Relaxed structures from a DFT study of interstitial K in Sb2Se3 (Pnma)

They can include metastable forms and reference structures, such as a clean host or a free molecule. Learned potentials proposed many of the starting structures, and made any amorphous part.

A periodic cell (KSb24Se36, charge +1), relaxed in r2SCAN+rVV10 with forces of up to 0.13 eV/Å left:
61
Lattice="0 0 -11.609 0 -11.9659 0 -12.0115 0 0" pbc="T T T"
Sb -4.165 -8.971 -11.396
Sb -4.206 -4.937 -11.262
Sb -4.217 -1.044 -11.274
Se -10.531 -5.018 -11.013
Se -10.533 -1.055 -11.016
Se -10.485 -9.015 -10.929
Se -6.513 -8.987 -10.289
Se -6.549 -5.006 -10.108
Se -6.557 -0.987 -10.11
Sb -11.778 -11.021 -9.719
Sb -11.782 -7.003 -9.716
Sb -11.731 -3.03 -9.66
Se -3.284 -10.971 -9.507
Se -3.298 -6.984 -9.499
Se -3.423 -2.988 -9.414
Se -9.703 -11.082 -8.059
Se -9.704 -6.879 -8.054
Se -9.57 -2.998 -8.072
Sb -5.324 -11.074 -7.933
Sb -5.35 -6.841 -7.936
Sb -5.627 -2.969 -7.887
K -7.635 -8.982 -7.452
Se -0.86 -8.961 -7.315
Se -0.745 -4.949 -7.259
Se -0.747 -1.011 -7.262
Se -4.46 -8.956 -6.437
Se -4.415 -4.913 -6.446
Se -4.414 -1.041 -6.435
Sb -10.351 -4.955 -6.265
Sb -10.351 -1.037 -6.274
Sb -10.593 -8.971 -6.173
Sb -1.794 -2.962 -5.371
Sb -1.884 -10.963 -5.343
Sb -1.881 -6.916 -5.347
Se -7.553 -3.033 -5.256
Se -7.644 -11.036 -5.108
Se -7.634 -6.978 -5.098
Se -11.474 -10.956 -4.333
Se -11.47 -6.98 -4.342
Se -11.439 -2.985 -4.28
Sb -6.397 -4.996 -3.86
Sb -6.413 -1.052 -3.866
Sb -6.419 -9.013 -3.808
Se -2.559 -8.95 -3.535
Se -2.567 -4.967 -3.519
Se -2.567 -0.974 -3.52
Se -8.555 -8.986 -2.204
Se -8.531 -4.958 -2.242
Se -8.536 -1.05 -2.236
Sb -0.337 -8.94 -2.076
Sb -0.359 -4.933 -2.019
Sb -0.357 -0.981 -2.027
Se -5.35 -10.998 -1.557
Se -5.344 -6.963 -1.555
Se -5.365 -3 -1.505
Se -1.512 -10.918 -0.684
Se -1.514 -6.954 -0.674
Se -1.548 -2.955 -0.653
Sb -7.718 -10.984 -0.44
Sb -7.716 -6.993 -0.449
Sb -7.755 -3.006 -0.446

A periodic cell (KSb24Se36, charge -1), relaxed in r2SCAN+rVV10 with forces of up to 0.14 eV/Å left:
61
Lattice="0 0 -11.609 0 -11.9659 0 -12.0115 0 0" pbc="T T T"
Sb -4.203 -8.922 -11.493
Sb -4.244 -5.006 -11.305
Se -10.306 -1.047 -11.254
Se -10.417 -5.137 -11.155
Sb -4.161 -1.035 -11.25
Se -10.336 -8.965 -10.922
Se -6.535 -9.007 -10.335
Se -6.548 -1.009 -10.161
Se -6.582 -5.021 -10.112
Sb -11.686 -7.009 -9.892
Sb -11.885 -11.444 -9.793
Sb -11.92 -2.565 -9.829
Se -3.286 -10.98 -9.52
Se -3.342 -6.997 -9.522
Se -3.423 -3.008 -9.437
Se -9.802 -11.188 -8.04
Sb -5.404 -6.859 -7.956
Se -9.716 -6.797 -8
Se -9.69 -2.88 -8.047
Sb -5.321 -11.073 -7.935
Sb -5.63 -2.981 -7.912
K -7.742 -9.043 -7.555
Se -0.936 -8.952 -7.228
Se -0.828 -4.895 -7.152
Se -0.82 -0.994 -6.946
Se -4.442 -8.965 -6.466
Se -4.412 -4.936 -6.487
Se -4.378 -1.05 -6.464
Sb -10.392 -4.856 -6.311
Sb -10.654 -8.89 -6.17
Sb -10.332 -1.018 -6.19
Sb -1.901 -10.929 -5.258
Sb -1.893 -6.871 -5.276
Se -7.484 -3.067 -5.27
Se -7.572 -7.008 -5.155
Sb -1.845 -2.984 -5.231
Se -7.571 -11.044 -5.147
Se -11.457 -6.965 -4.307
Se -11.49 -10.874 -4.216
Se -11.488 -3.002 -4.121
Sb -6.329 -5.038 -3.85
Sb -6.328 -1.076 -3.913
Sb -6.375 -9.005 -3.831
Se -2.546 -8.899 -3.407
Se -2.555 -4.997 -3.377
Se -2.62 -0.941 -3.423
Se -8.555 -9.004 -2.266
Se -8.511 -4.985 -2.307
Se -8.468 -1.062 -2.316
Sb -0.331 -0.958 -2.097
Sb -0.284 -8.939 -2.012
Sb -0.244 -4.973 -1.904
Se -5.324 -11.01 -1.594
Se -5.374 -6.976 -1.561
Se -5.333 -3.015 -1.565
Se -1.484 -10.94 -0.642
Se -1.506 -6.97 -0.583
Se -1.491 -2.907 -0.621
Sb -7.694 -10.996 -0.48
Sb -7.729 -3.02 -0.513
Sb -7.938 -7.03 -0.438

A periodic cell (KSb24Se36, charge -1), relaxed in r2SCAN+rVV10 with forces of up to 0.11 eV/Å left:
61
Lattice="0 0 -11.609 0 -11.9659 0 -12.0115 0 0" pbc="T T T"
Se -10.173 -8.87 -11.278
Sb -4.494 -1.037 -11.336
Sb -4.227 -8.928 -11.178
Sb -4.275 -4.954 -11.226
Se -10.198 -5.056 -11.052
Se -10.345 -1.21 -11.063
Se -6.652 -8.92 -10.215
Se -6.671 -5.008 -10.187
Se -6.776 -0.985 -10.142
K -1.444 -0.909 -9.922
Sb -11.311 -3.213 -9.72
Sb -11.527 -10.296 -9.553
Sb -11.613 -7.356 -9.602
Se -3.584 -10.83 -9.39
Se -3.442 -6.954 -9.397
Se -3.593 -3.042 -9.41
Se -9.501 -10.829 -7.938
Se -9.514 -7.137 -7.928
Se -9.384 -3.016 -7.916
Sb -5.692 -10.889 -7.772
Sb -5.613 -6.906 -7.819
Sb -5.7 -2.936 -7.774
Se -0.624 -5.028 -7.213
Se -0.613 -0.951 -7.033
Se -0.687 -9.02 -6.897
Se -4.434 -8.899 -6.454
Se -4.436 -4.913 -6.458
Se -4.415 -0.926 -6.538
Sb -10.275 -5.059 -6.179
Sb -10.231 -1.037 -6.111
Sb -10.237 -8.999 -6.008
Sb -1.761 -6.929 -5.252
Sb -1.718 -2.99 -5.28
Se -7.452 -11.007 -5.205
Sb -1.765 -10.968 -5.193
Se -7.456 -6.988 -5.211
Se -7.459 -2.986 -5.201
Se -11.3 -3.008 -4.28
Se -11.377 -6.93 -4.175
Se -11.385 -11.032 -4.093
Sb -6.262 -8.986 -3.883
Sb -6.306 -4.996 -3.828
Sb -6.294 -1.03 -3.778
Se -2.544 -8.908 -3.45
Se -2.437 -4.941 -3.421
Se -2.506 -1.09 -3.425
Se -8.466 -8.972 -2.377
Se -8.526 -4.965 -2.358
Se -8.524 -0.987 -2.326
Sb -0.314 -8.941 -1.997
Sb -0.242 -4.995 -1.852
Sb -0.292 -1.034 -1.906
Se -5.3 -6.96 -1.626
Se -5.364 -10.961 -1.546
Se -5.392 -2.97 -1.522
Se -1.517 -10.907 -0.676
Sb -7.782 -10.938 -0.526
Sb -7.674 -6.979 -0.535
Se -1.451 -6.972 -0.534
Se -1.516 -3.071 -0.532
Sb -7.966 -3.01 -0.462

A periodic cell (KSb24Se36, charge -1), relaxed in r2SCAN+rVV10:
61
Lattice="0 0 -11.609 0 -11.9659 0 -12.0115 0 0" pbc="T T T"
Sb -4.173 -8.883 -11.051
Se -10.482 -9.036 -11.005
Sb -4.231 -4.855 -11.001
Se -10.522 -1.103 -11.005
Sb -4.18 -0.856 -10.961
Se -10.589 -5.07 -10.922
Se -6.546 -8.98 -9.95
Se -6.619 -4.932 -9.924
Se -6.556 -0.792 -9.872
Sb -11.635 -11.035 -9.686
Sb -11.825 -7.073 -9.642
Sb -11.831 -3.055 -9.612
Se -3.385 -6.907 -9.252
Se -3.36 -10.855 -9.163
Se -3.414 -2.929 -9.197
Se -9.593 -7.043 -8.157
Se -9.454 -11.02 -8.132
Se -9.583 -3.03 -8.149
Sb -5.678 -7.065 -7.897
Sb -5.711 -2.773 -7.793
Sb -5.542 -10.875 -7.652
Se -0.789 -5.034 -7.49
Se -0.728 -9.05 -7.352
Se -0.721 -1.008 -7.355
Sb -10.269 -5.049 -6.448
Se -4.818 -4.932 -6.352
Sb -10.32 -9.043 -6.312
Se -4.362 -8.844 -6.313
Sb -10.314 -1.035 -6.315
Se -4.393 -0.947 -6.318
Se -7.641 -7.78 -5.662
Se -7.678 -2.366 -5.487
Sb -1.751 -11.01 -5.373
Sb -1.661 -7.066 -5.443
Sb -7.447 -5.113 -5.363
Sb -1.671 -3.015 -5.42
Se -7.394 -10.992 -4.982
Se -11.283 -7.07 -4.385
Se -11.298 -3 -4.384
Se -11.368 -11.021 -4.318
Sb -6.246 -8.961 -3.813
Sb -6.29 -1.019 -3.756
Se -2.45 -8.989 -3.568
Se -2.226 -5.044 -3.627
Se -2.474 -1.061 -3.565
K -5.189 -4.704 -3.234
Se -8.449 -8.876 -2.199
Se -8.362 -4.861 -2.054
Se -8.473 -0.99 -2.138
Sb -0.28 -8.97 -2.027
Sb -0.304 -1.005 -2.018
Sb -0.152 -4.984 -1.907
Se -5.276 -10.911 -1.372
Se -5.291 -6.991 -1.229
Se -5.345 -2.75 -1.051
Se -1.511 -10.957 -0.673
Se -1.514 -6.956 -0.704
Se -1.529 -3.028 -0.7
Sb -7.691 -10.895 -0.422
Sb -7.738 -6.873 -0.37
Sb -7.818 -2.967 -0.26

A periodic cell (KSb24Se36, charge +1), relaxed in r2SCAN+rVV10:
61
Lattice="0 0 -11.609 0 -11.9659 0 -12.0115 0 0" pbc="T T T"
Sb -4.289 -9.003 -11.144
Sb -4.326 -5.011 -11.145
Sb -4.327 -1.038 -11.148
Se -10.507 -8.987 -10.973
Se -10.549 -4.983 -10.954
Se -10.556 -1.018 -10.947
Se -6.683 -9.016 -10.098
Se -6.708 -5.051 -10.063
Se -6.7 -1.008 -10.045
Sb -11.705 -10.955 -9.6
Sb -11.689 -7.016 -9.601
Sb -11.723 -2.998 -9.555
Se -3.502 -10.961 -9.359
Se -3.505 -7.041 -9.352
Se -3.493 -3.029 -9.377
Se -9.487 -10.977 -8.113
Se -9.485 -6.957 -8.1
Se -9.493 -2.986 -8.104
Sb -5.646 -3 -7.766
Sb -5.633 -10.95 -7.746
Sb -5.646 -7.017 -7.743
Se -0.598 -8.954 -7.356
Se -0.592 -4.963 -7.291
Se -0.592 -0.982 -7.304
Se -4.428 -5.027 -6.48
Se -4.418 -0.98 -6.496
Se -4.488 -8.976 -6.355
Sb -10.249 -8.97 -6.255
Sb -10.176 -4.998 -6.279
Sb -10.179 -0.967 -6.294
Sb -1.452 -2.962 -5.482
Sb -1.698 -6.992 -5.358
Sb -1.702 -10.89 -5.346
Se -7.629 -10.958 -5.176
Se -7.616 -7.082 -5.159
Se -7.596 -3.053 -5.175
Se -11.299 -10.93 -4.375
Se -11.299 -6.995 -4.376
Se -11.2 -2.973 -4.31
K -4.391 -3.002 -4.132
Sb -6.405 -9.032 -3.708
Sb -6.67 -5.149 -3.689
Sb -6.726 -0.923 -3.683
Se -2.336 -5.088 -3.577
Se -2.356 -0.848 -3.577
Se -2.486 -8.946 -3.546
Se -8.606 -9.029 -2.198
Se -8.719 -5.02 -2.116
Se -8.76 -1.043 -2.109
Sb -0.324 -8.907 -1.952
Sb -0.264 -4.942 -1.906
Sb -0.282 -0.916 -1.9
Se -5.48 -11.022 -1.494
Se -5.483 -7.01 -1.496
Se -5.522 -3.015 -1.3
Se -1.587 -2.933 -0.714
Se -1.53 -10.884 -0.604
Se -1.525 -6.926 -0.606
Sb -7.836 -7.082 -0.365
Sb -7.822 -10.994 -0.331
Sb -7.879 -3.062 -0.207

A periodic cell (KSb24Se36, charge -1), relaxed in r2SCAN+rVV10 with forces of up to 0.11 eV/Å left:
61
Lattice="0 0 -11.609 0 -11.9659 0 -12.0115 0 0" pbc="T T T"
Se -10.862 -9.027 -11.092
Se -10.368 -5.16 -11.146
Sb -4.322 -4.876 -11.108
Se -10.466 -1.115 -11.105
Sb -4.295 -0.91 -11.107
Sb -4.252 -8.862 -10.974
Se -6.737 -4.85 -10.04
Se -6.712 -0.942 -10.038
Se -6.813 -8.887 -9.904
Sb -11.625 -3.137 -9.767
Sb -11.789 -11.212 -9.685
Sb -11.684 -6.906 -9.532
Se -3.527 -10.896 -9.276
Se -3.537 -6.866 -9.262
Se -3.397 -2.906 -9.279
Se -9.476 -11.079 -8.309
Se -9.433 -3.233 -8.283
Se -9.429 -7.105 -8.176
Sb -5.795 -10.842 -7.827
Sb -5.774 -6.852 -7.768
Sb -5.602 -2.891 -7.775
Se -0.538 -1.261 -7.639
Se -0.627 -9.048 -7.504
Se -0.561 -5.083 -7.4
Sb -10.243 -9.208 -6.457
Se -4.567 -8.853 -6.469
Sb -10.171 -1.221 -6.545
Se -4.487 -4.89 -6.393
Se -4.559 -0.853 -6.406
Sb -10.195 -5.173 -6.317
Sb -1.842 -11.052 -5.619
Sb -1.69 -7.165 -5.404
Sb -1.694 -3.142 -5.425
Se -7.55 -2.972 -5.155
Se -7.58 -10.888 -5.117
Se -7.516 -6.977 -5.113
Se -11.366 -11.287 -4.883
Se -11.269 -7.099 -4.499
Se -11.277 -3.078 -4.499
Sb -6.202 -8.958 -3.877
Se -2.297 -9.224 -3.76
Sb -6.309 -4.95 -3.798
Sb -6.372 -0.963 -3.819
Se -2.454 -1.054 -3.723
Se -2.39 -5.102 -3.626
K -11.156 -9.625 -2.513
Se -8.282 -8.846 -2.156
Se -8.484 -4.931 -2.231
Se -8.533 -0.875 -2.227
Sb -0.315 -1.02 -2.09
Sb -0.182 -4.977 -2.012
Se -5.365 -2.888 -1.496
Se -5.291 -10.902 -1.401
Se -5.268 -6.841 -1.417
Se -1.421 -2.987 -0.847
Sb -1.436 -8.738 -0.559
Se -1.683 -11.52 -0.446
Sb -7.672 -10.87 -0.357
Sb -7.76 -2.889 -0.436
Sb -7.667 -6.835 -0.347
Se -1.647 -6.122 -0.177

A periodic cell (KSb24Se36, charge -1), relaxed in r2SCAN+rVV10:
61
Lattice="0 0 -11.609 0 -11.9659 0 -12.0115 0 0" pbc="T T T"
Sb -4.054 -4.92 -11.187
Sb -4.278 -8.922 -11.099
Sb -4.314 -0.95 -11.147
Se -10.525 -9.051 -10.999
Se -10.512 -4.983 -11.045
Se -10.533 -1.004 -10.973
Se -6.682 -8.921 -10.072
Se -6.629 -4.959 -10.075
Se -6.681 -0.939 -10.033
Sb -11.762 -6.991 -9.708
Sb -11.74 -3.024 -9.633
Sb -11.688 -10.995 -9.51
Se -3.453 -2.938 -9.353
Se -3.524 -10.877 -9.305
Se -3.491 -6.953 -9.313
Se -9.391 -11.014 -8.196
Se -9.466 -6.947 -8.234
Se -9.467 -3.05 -8.22
Sb -5.674 -6.906 -7.772
Sb -5.638 -2.932 -7.801
Sb -5.673 -10.862 -7.722
Se -0.539 -8.938 -7.502
Se -0.542 -1.071 -7.412
Se -0.579 -4.995 -7.324
Se -4.435 -4.934 -6.48
Se -4.444 -0.895 -6.484
Sb -10.189 -8.985 -6.387
Se -4.517 -8.873 -6.356
Sb -10.148 -5.064 -6.353
Sb -10.13 -1.038 -6.374
Sb -1.363 -3.055 -5.46
Sb -1.694 -10.931 -5.432
Sb -1.637 -7.088 -5.294
Se -7.625 -10.877 -5.165
Se -7.572 -2.972 -5.163
Se -7.602 -7 -5.142
Se -11.205 -10.961 -4.673
Se -11.196 -7.061 -4.466
Se -11.093 -2.988 -4.378
K -4.276 -2.894 -4.096
Sb -6.37 -8.952 -3.713
Sb -6.604 -5.082 -3.676
Sb -6.687 -0.862 -3.701
Se -2.343 -9.076 -3.568
Se -2.318 -5.14 -3.617
Se -2.212 -0.765 -3.583
Se -8.572 -8.932 -2.184
Se -8.659 -4.937 -2.108
Se -8.716 -0.958 -2.117
Sb -0.104 -9.395 -1.786
Sb -0.117 -0.508 -1.815
Sb -0.332 -4.962 -1.734
Se -5.457 -10.93 -1.467
Se -5.42 -6.917 -1.506
Se -5.462 -2.933 -1.293
Se -1.669 -3.005 -0.689
Se -1.605 -6.833 -0.474
Sb -7.846 -10.913 -0.388
Se -1.712 -10.926 -0.374
Sb -7.756 -6.937 -0.315
Sb -7.793 -3.033 -0.136

A periodic cell (KSb48Se72, charge +1), relaxed in r2SCAN+rVV10:
121
Lattice="0 11.9659 11.609 0 11.9659 -11.609 -12.0115 0 11.609" pbc="T T T"
Se -0.722 10.941 -7.265
Se -0.844 14.961 -7.303
Sb -1.755 8.946 -5.355
Sb -1.865 12.93 -5.338
Sb -6.371 10.949 -3.862
Se -2.549 6.94 -3.538
Se -2.553 10.937 -3.526
Se -2.574 14.963 -3.527
Se -8.523 10.97 -2.26
Sb -0.35 2.993 -1.998
Sb -0.36 6.959 -2.004
Sb -0.358 10.93 -1.983
Sb -0.356 14.959 -2.019
Sb -0.359 18.988 -1.979
Se -5.365 8.971 -1.494
Se -5.325 12.949 -1.537
Se -5.325 16.967 -1.533
Se -1.502 12.955 -0.651
Se -1.557 4.968 -0.642
Se -1.543 8.958 -0.636
Se -1.504 16.966 -0.649
Se -1.544 20.962 -0.635
Sb -7.715 12.963 -0.464
Sb -7.752 8.986 -0.442
Sb -4.174 14.962 0.223
Sb -4.264 6.96 0.433
Sb -4.215 10.908 0.366
Sb -4.215 19.015 0.373
Se -10.52 10.988 0.604
Se -6.508 14.955 1.333
Se -6.644 6.986 1.5
Se -6.566 10.989 1.493
Se -6.566 18.926 1.499
Sb -11.77 12.953 1.935
Se -3.272 12.947 2.115
Se -3.276 16.967 2.118
Se -3.506 4.973 2.247
Se -3.459 8.95 2.225
Se -3.456 20.971 2.228
Se -9.503 8.985 3.547
Se -9.677 12.864 3.566
Se -9.678 17.057 3.565
Sb -5.3 12.84 3.698
Sb -5.308 17.084 3.697
Sb -5.687 4.991 3.807
Sb -5.644 8.959 3.77
Sb -5.644 20.966 3.77
K -7.61 14.959 4.186
Se -0.72 7.016 4.344
Se -0.642 10.977 4.305
Se -0.631 14.961 4.288
Se -0.644 18.946 4.305
Se -4.51 2.995 5.178
Se -4.488 6.968 5.16
Se -4.387 10.892 5.188
Se -4.391 14.957 5.168
Se -4.388 19.025 5.187
Se -4.49 22.953 5.16
Sb -10.327 10.932 5.349
Sb -10.276 6.979 5.358
Sb -10.326 18.992 5.351
Sb -10.589 14.965 5.494
Sb -1.863 5.036 6.268
Sb -1.751 9.016 6.255
Sb -1.743 12.981 6.254
Sb -1.745 16.944 6.253
Se -7.561 0.995 6.427
Se -7.56 4.99 6.426
Se -7.543 8.986 6.404
Se -7.541 20.926 6.402
Se -7.603 12.923 6.529
Se -7.602 16.985 6.532
Se -11.363 4.977 7.293
Se -11.394 8.939 7.329
Se -11.462 12.962 7.293
Se -11.46 16.963 7.292
Sb -6.371 6.994 7.748
Sb -6.36 2.989 7.758
Sb -6.374 10.952 7.815
Sb -6.395 14.95 7.848
Sb -6.372 18.954 7.815
Se -2.552 7.022 8.083
Se -2.545 11.016 8.072
Se -2.515 14.962 8.058
Se -8.523 2.991 9.364
Se -8.521 6.974 9.351
Se -8.535 10.927 9.382
Se -8.561 14.955 9.393
Se -8.535 18.983 9.379
Sb -0.357 10.993 9.609
Se -5.364 8.978 10.118
Se -5.4 12.96 10.117
Se -5.4 16.954 10.114
Se -1.557 12.986 10.968
Sb -7.716 4.974 11.146
Sb -7.751 8.955 11.167
Sb -7.774 12.957 11.193
Sb -7.774 16.951 11.191
Sb -4.266 10.998 12.045
Sb -4.281 14.961 12.042
Se -10.519 6.97 12.212
Se -10.485 10.949 12.227
Se -10.477 14.963 12.232
Se -10.484 18.976 12.229
Se -10.493 2.996 12.306
Se -6.645 10.964 13.113
Se -6.672 14.959 13.093
Sb -11.771 5.008 13.541
Sb -11.676 8.975 13.587
Sb -11.64 12.966 13.6
Sb -11.64 16.962 13.602
Sb -11.676 20.952 13.59
Se -3.508 12.983 13.858
Se -9.505 8.972 15.157
Se -9.469 12.954 15.154
Se -9.469 16.969 15.156
Sb -5.689 12.972 15.417
Sb -10.273 10.979 16.967
Sb -10.269 14.961 16.96
Se -11.391 9.02 18.939
Se -11.361 12.98 18.904

A periodic cell (KSb48Se72, charge -1), relaxed in r2SCAN+rVV10:
121
Lattice="0 11.9659 11.609 0 11.9659 -11.609 -12.0115 0 11.609" pbc="T T T"
Se -0.655 10.912 -7.26
Se -0.609 14.93 -7.28
Sb -1.765 8.915 -5.342
Sb -1.755 12.883 -5.345
Sb -6.393 10.959 -3.787
Se -2.545 14.954 -3.588
Se -2.565 7.014 -3.45
Se -2.525 10.942 -3.543
Se -8.593 10.961 -2.267
Sb -0.354 14.936 -2.088
Sb -0.364 6.955 -1.973
Sb -0.367 2.968 -1.884
Sb -0.315 10.921 -1.936
Sb -0.27 18.888 -1.818
Se -5.401 8.974 -1.506
Se -5.438 12.946 -1.49
Se -1.572 12.997 -0.745
Se -1.586 8.964 -0.637
Se -1.499 16.857 -0.587
Se -1.509 5.002 -0.524
Sb -7.88 8.873 -0.45
Sb -7.843 12.963 -0.458
Se -1.544 20.81 -0.515
Sb -4.525 10.925 0.286
Sb -4.281 6.958 0.432
Sb -4.273 18.969 0.422
Sb -4.285 14.995 0.46
Se -10.481 10.958 0.69
Se -6.696 6.942 1.438
Se -6.783 10.965 1.516
Se -6.692 14.989 1.468
K -1.462 11.065 1.658
Sb -11.679 12.917 2.061
Se -3.605 8.89 2.226
Se -3.613 13.084 2.232
Se -3.461 16.955 2.239
Se -3.498 20.935 2.241
Se -3.511 4.976 2.252
Se -9.498 8.87 3.591
Se -9.487 12.897 3.601
Se -9.452 16.914 3.616
Sb -5.678 4.983 3.833
Sb -5.715 12.976 3.849
Sb -5.639 16.965 3.791
Sb -5.658 20.945 3.809
Sb -5.716 8.958 3.851
Se -0.604 6.984 4.367
Se -0.714 18.817 4.396
Se -0.679 10.997 4.588
Se -0.736 14.874 4.737
Se -4.433 10.959 5.09
Se -4.487 2.989 5.171
Se -4.49 6.963 5.19
Se -4.464 14.959 5.176
Se -4.453 18.952 5.158
Se -4.483 22.946 5.169
Sb -10.331 6.931 5.373
Sb -10.278 10.886 5.377
Sb -10.259 14.904 5.418
Sb -10.253 18.888 5.433
Sb -1.74 5.021 6.269
Se -7.549 0.988 6.417
Se -7.541 4.986 6.438
Sb -1.754 8.938 6.364
Se -7.51 8.982 6.43
Se -7.489 12.936 6.433
Se -7.488 16.942 6.428
Sb -1.819 16.905 6.407
Se -7.515 20.925 6.435
Sb -1.807 12.949 6.45
Se -11.392 8.917 7.323
Se -11.373 12.92 7.308
Se -11.349 16.921 7.307
Se -11.451 4.999 7.489
Sb -6.38 2.992 7.76
Sb -6.346 6.979 7.833
Sb -6.294 10.935 7.794
Sb -6.264 14.935 7.758
Sb -6.306 18.928 7.755
Se -2.486 6.906 8.14
Se -2.569 10.819 8.219
Se -2.598 14.942 8.26
Se -8.555 2.994 9.341
Se -8.557 6.995 9.316
Se -8.489 10.965 9.307
Se -8.459 14.919 9.268
Se -8.495 18.921 9.299
Sb -0.363 10.903 9.691
Se -5.305 16.922 10.05
Se -5.376 5.009 10.051
Se -5.355 8.972 10.092
Se -5.329 12.949 10.095
Sb -7.734 5.011 11.146
Sb -7.798 9.022 11.133
Se -1.523 12.892 11.074
Sb -7.726 12.962 11.124
Sb -7.688 16.904 11.105
Se -10.229 15.081 11.928
Sb -4.272 10.969 12.025
Sb -4.232 14.948 12.039
Se -10.362 10.729 12.106
Se -10.345 19.131 12.097
Se -10.337 6.772 12.227
Se -10.482 2.936 12.312
Se -6.647 6.975 13.107
Se -6.658 10.959 13.077
Se -6.633 14.953 13.053
Sb -11.299 8.798 13.525
Sb -11.65 16.629 13.547
Sb -11.647 20.858 13.516
Sb -11.642 4.917 13.688
Sb -11.611 13.712 13.669
Se -3.497 12.959 13.864
Se -9.363 8.992 15.285
Se -9.575 13.128 15.266
Se -9.565 16.801 15.271
Sb -5.673 12.963 15.421
Sb -10.303 10.949 17.12
Sb -10.274 14.948 17.201
Se -11.332 8.951 18.961
Se -11.425 12.867 19.153

A periodic cell (KSb48Se72, charge +1), relaxed in r2SCAN+rVV10:
121
Lattice="0 11.9659 11.609 0 11.9659 -11.609 -12.0115 0 11.609" pbc="T T T"
Se -0.649 10.957 -7.293
Se -0.616 14.915 -7.329
Sb -1.741 8.975 -5.354
Sb -1.738 12.954 -5.36
Sb -6.33 10.943 -3.81
Se -2.503 14.964 -3.555
Se -2.536 6.971 -3.549
Se -2.538 10.979 -3.55
Se -8.507 10.94 -2.248
Sb -0.337 2.981 -1.981
Sb -0.368 6.972 -1.988
Sb -0.369 10.971 -1.992
Sb -0.337 14.964 -1.982
Sb -0.242 18.93 -1.945
Se -5.341 8.962 -1.483
Se -5.366 12.958 -1.498
Se -5.443 16.958 -1.497
Se -1.525 20.944 -0.707
Se -1.531 4.961 -0.62
Se -1.535 8.976 -0.623
Se -1.53 12.991 -0.621
Se -1.493 16.973 -0.605
Sb -7.732 8.954 -0.434
Sb -7.744 12.913 -0.428
Sb -4.237 6.973 0.422
Sb -4.238 10.961 0.423
Sb -4.253 14.967 0.441
Sb -4.291 18.943 0.468
Se -10.45 10.945 0.636
Se -6.613 6.962 1.492
Se -6.612 10.957 1.497
Se -6.638 14.94 1.496
Sb -11.65 12.939 1.995
Se -3.481 4.938 2.232
Se -3.455 8.961 2.221
Se -3.477 12.99 2.23
Se -3.484 20.932 2.247
Se -3.484 16.945 2.264
Se -9.495 8.976 3.549
Se -9.465 12.918 3.535
Se -9.46 16.913 3.526
Sb -5.64 4.972 3.802
Sb -5.618 8.974 3.775
Sb -5.636 12.975 3.802
Sb -5.633 16.935 3.869
Sb -5.647 20.941 3.855
Se -0.548 6.976 4.314
Se -0.55 10.972 4.312
Se -0.617 15.002 4.28
Se -0.648 18.961 4.316
Se -4.416 6.941 5.091
Se -4.409 10.996 5.083
Se -4.47 3.004 5.211
Se -4.469 14.94 5.212
Se -4.45 18.942 5.189
Se -4.45 22.935 5.186
Sb -10.254 14.922 5.349
Sb -10.145 18.908 5.335
Sb -10.266 6.995 5.354
Sb -10.266 10.957 5.352
Sb -1.426 8.977 6.107
Sb -1.683 4.942 6.248
Sb -1.685 13.01 6.246
Sb -1.737 16.965 6.248
Se -7.626 4.891 6.424
Se -7.618 8.954 6.439
Se -7.624 13.019 6.42
Se -7.524 16.944 6.449
Se -7.5 20.92 6.431
Se -7.524 0.964 6.451
Se -11.369 4.992 7.298
Se -11.38 8.976 7.318
Se -11.37 12.959 7.299
Se -11.289 16.918 7.254
K -4.398 8.969 7.437
Sb -6.371 2.948 7.839
Sb -6.372 14.955 7.84
Sb -6.33 18.923 7.801
Sb -6.699 6.832 7.905
Sb -6.713 11.077 7.91
Se -2.334 6.874 8.034
Se -2.335 11.075 8.032
Se -2.503 14.952 8.054
Se -8.549 2.947 9.388
Se -8.551 14.966 9.386
Se -8.509 18.948 9.361
Se -8.725 6.947 9.494
Se -8.736 10.974 9.495
Sb -0.244 10.981 9.663
Se -5.447 12.932 10.114
Se -5.371 16.932 10.107
Se -5.498 8.966 10.282
Se -1.496 12.945 11.001
Sb -7.79 4.899 11.238
Sb -7.796 13.007 11.245
Sb -7.749 16.958 11.177
Sb -7.835 8.947 11.387
Sb -4.257 14.936 12.047
Sb -4.293 10.961 12.073
Se -10.466 2.967 12.238
Se -10.467 14.978 12.239
Se -10.451 18.968 12.246
Se -10.507 6.966 12.255
Se -10.51 10.98 12.256
Se -6.68 6.949 13.149
Se -6.68 10.973 13.15
Se -6.642 14.95 13.103
Sb -11.649 4.945 13.585
Sb -11.653 8.977 13.618
Sb -11.655 13.008 13.581
Sb -11.651 16.982 13.603
Sb -11.661 20.945 13.604
Se -3.487 12.954 13.87
Se -9.439 8.974 15.133
Se -9.464 13.002 15.133
Se -9.466 16.998 15.146
Sb -5.636 12.98 15.473
Sb -10.146 11.011 16.94
Sb -10.254 14.995 16.958
Se -11.17 8.974 18.898
Se -11.291 12.996 18.86
